Formula; Space group; Case; Theory; Result; measured
1T-HfSe2; P-3m1; -; rVV10; calculated band gap 0.42 eV; band gap = 1.13 eV (1T octahedral layered)
C40 vanadium disilicide; P6222; -1% biaxial strain in the (11-20) plane; DFT (LDA); "density of states within about 0.2 eV of the Fermi level 0.570 states/eV per atom; energy relative to the unstrained cell 3.925 meV/atom; mean in-plane stress, positive in tension -5.237 GPa"; -